Calculated properties

Compound  Symmetry  Case  measured  Theory  Remark  Result
rutile IrO₂  -  under uniaxial strain of -1% in the [001] direction  unstrained IrO2 (P42/mnm): volume = 10.68 Å³/atom (diffraction)  DFT-PBEsol  -  mean atomic volume 10.5 Å3/atom
Mg4SnGeSi2O12  P1  +2% biaxial strain in the (100) plane  -  DFT-PBEsol  -  theoretical lowest direct bandgap 2.824 eV
YSc2Al2N5  R3m  +1.5% biaxial strain in the (10-10) plane  -  DFT-PBE  -  c lattice constant 38.96 Å; density ρ 4.504 g/cc; average nearest-neighbor distance ⟨d_NN⟩ 2.181 Å; minimum first-shell distance around Sc 2.233 Å; maximum first-shell Sc–neighbour separation r_max 2.270 Å; lattice strain Δd/d_0 of the (10-10) planes -0.902 %
LaYCu2Sb4  P4mm  -2.4% uniaxial strain along [100]  -  DFT (LDA)  -  mean atomic volume 22.5 Å3/atom
MnPtIn  P6₃/mmc, #194  -  -  DFT (LDA)  -  total magnetic moment per atom 1.27 μB/atom
ordered InTe₀.₂₅Se₀.₂₅S₀.₅  P3m1, #156  -  -  DFT-r2SCAN  -  theoretical VBM–CBM gap 0.40 eV
hexagonal close-packed Zr  -  -  -  MS2  -  electronic density of states near the Fermi level (within about 0.2 eV) 0.901 states/eV per atom; average v_F 3.603 10⁵ m/s
YTaO₄  P2₁/c, #14  -  YTaO4 (M' monoclinic, P2/c): formation enthalpy = -2067 kJ/mol, or -3.571 eV/atom (powder, 298 K, oxide melt solution calorimetry with literature oxide enthalpies)  r2SCAN+rVV10  doubtful: it includes the strain energy of another functional's geometry  formation energy from the elements -3.63 eV per atom
InNaO  P4/mmm, #123  -  -  DFT-PBEsol  -  electronic density of states near the Fermi level (within about 0.4 eV) 0.222 states/eV per atom
GaTe  R3m, #160  -  GaTe (C2/m): volume = 29.94 Å³/atom (diffraction)  PET-MAD-S 1.6+D3(BJ) (machine-learned potential)  -  mean atomic volume 30.3 Å3/atom
ordered ZnS₀.₅Se₀.₅  P-4m2, #115  -  -  DFT-PBEsol  -  static ε_r 9.7
ordered RuGe₀.₅Si₀.₅  P2₁, #4  under uniaxial strain of +4.5% in the [100] direction  unstrained RuGe0.5Si0.5 (alloy, P213): band gap = 0.2 eV (electrical transport)  optB88-vdW  -  theoretical VBM–CBM gap 0.00 eV